First-principles data

r2SCAN predicts that the Ru-Pt compound RuPt [P-6m2, #187] has a lattice constant a of 2.754 Å and a c of 4.406 Å.
When undoped TiO2 (anatase, I41/amd) is measured, the band gap is 3.2 eV (bulk value). HSEsol predicts that a vanadium atom occupying a Ti lattice site in anatase TiO2 [I41/amd, #141] (under +0.75% of biaxial strain in the (001) plane, 25% V) (remark: doubtful) has a calculated maximum gap around the Fermi energy of 2.369 eV.
HSE06@PBE predicts that AlGa3P2As2 [Pm] has a calculated VBM–CBM gap of 1.94 eV.
PBEsol predicts that the Tb-Y-Ni compound TbYNi4 [F-43m, #216] has a density of states within about 0.4 eV of the Fermi energy of 1.660 states/eV per atom, a spin polarization P close to the Fermi level of -59.58 % and a maximum spin magnetic moment on a single atom of 5.782 μ_B.
PBE gives the (010) surface plane of W-Mo compound W2Mo [Fmmm, #69] (11.1 Å film) an electron work function of 4.65 eV.
r2SCAN predicts that a Sb atom occupying a Ge lattice site (Sb(Ge)) in ordered Ge1.5Si1.5N4 [P31c, #159] (1 in 6) has a substitution energy E_sub of 3.90 eV.
In the lab, bulk PbSe0.5Te0.5 (alloy, Fm-3m) shows a band gap of 0.3 eV (300 K, optical gap). HSE06 predicts that the ordered PbSe0.5Te0.5 (11-20) surface [R-3m, #166] (4.5 Å film) has a calculated VBM–CBM gap of 1.91 eV.
WC gives the (100) surface plane of Ba-Al compound BaAl4 [I4/mmm, #139] (9.0 Å film) a density of states within about 0.2 eV of the Fermi energy of 0.478 states/eV per atom.
LDA gives the (110) surface of Rh [Fm-3m] (5.3 Å film) a density of states within about 0.2 eV of the Fermi energy of 2.315 states/eV per atom.
PBE+D3(BJ) predicts that a Ta atom occupying a Ti lattice site (Ta(Ti)) in TiSnS4 (titanium tin sulfide) [P2/m, #10] (1 in 4) (remark: doubtful: the average over energy may be far from the value at the Fermi level itself, and can even change the other way) has a density of states within about 0.4 eV of the Fermi energy of 0.186 states/eV per atom.
PBE gives a neutral vacancy on the Si sublattice (V(Si)) in MoSiC2 [P63mc, #186] (32-atom cell, from the pure elements) a formation energy E_f of 3.86 eV.
PBE+D2 gives a film, in (110) orientation, of InAs (indium arsenide) (about 13 Å thick, with P for the outermost As) an EA of 4.49 eV.